Calculated properties

* orthorhombic ordered Sc0.25Ga0.5Al0.25N in Cmmm, (010) in-plane biaxial strain of +1%: mBEEF volume 10 Å³/atom
* trigonal Mo3S3Se2Te in P3m1, +0.8% axial strain in the [1-100] direction: BEEF-vdW volume 22 Å³/atom
* triclinic MgBi4O8 in P-1, (001) in-plane biaxial strain of +1%: HSE06 hybrid DFT volume 15 Å³/atom
* monoclinic ZnSnO3 (zinc metastannate) in C2/m: PET-OMat-S (machine-learned potential) volume 13 Å³/atom
* hexagonal Ti4CuInC2 in P-6m2: MS-B86bl volume 14 Å³/atom
* SrO4 in P2/m: r2SCAN+D3(BJ) volume 15 Å³/atom
* rhombohedral perovskite BiAlO3: r2SCAN+D3(BJ)-ATM volume 11 Å³/atom
* CoPt in Pmma: HSE06 hybrid DFT (remark: not the ground state) volume 14 Å³/atom; vs observed: CoPt (P4/mmm): volume = 13.34 Å³/atom (diffraction)
* monoclinic KNa2POS3 in Cm, at a pressure of 1 GPa: HSE06 hybrid DFT volume 22 Å³/atom
* orthorhombic AlB4N5 in Imm2, (001) in-plane biaxial strain of +2%: GFN1-xTB (tight binding) volume 7 Å³/atom
* rhombohedral Ca2LaP2 in R-3m: r2SCAN+rVV10 volume 32 Å³/atom
* tetragonal ordered W0.5Mo0.5Si2 in P4/mmm: HISS volume 13 Å³/atom
* orthorhombic Ta2MoSi6 in C222: TPSS volume 14 Å³/atom
* tetragonal MgIrNi2C in P4/mmm: r2SCAN meta-GGA volume 12 Å³/atom
* orthorhombic PbSn3TeSe3 in Amm2: r2SCAN meta-GGA volume 30 Å³/atom
* Ti3Ir2NiAl3 in P-62m, +1.5% biaxial strain in the (0001) plane: DFT-LDA volume 14 Å³/atom
* monoclinic K2Te5 in C2/m: vdW-DF3-opt2 volume 36 Å³/atom
* monoclinic InTaO4 (indium tantalate) in C2/m: DFT (PBEsol) volume 14 Å³/atom; vs observed: InTaO4 (P2/c): volume = 11.98 Å³/atom (diffraction)
* hexagonal Hf5ZrO6 in P-6: HSE06 hybrid DFT volume 12 Å³/atom
* InGaN2 in R3m: HSE06 hybrid DFT volume 13 Å³/atom
* cubic NiAl7 in Fm-3m: DFT-LDA volume 14 Å³/atom
* orthorhombic CaGe in Cmcm, (001) in-plane biaxial strain of +3%: DFT-LDA volume 25 Å³/atom
* monoclinic In5N2PAs2 in Cm: r2SCAN meta-GGA volume 22 Å³/atom
* BaPb3O4 in I4mm, +1.5% uniaxial strain along [100]: r2SCAN+rVV10 volume 20 Å³/atom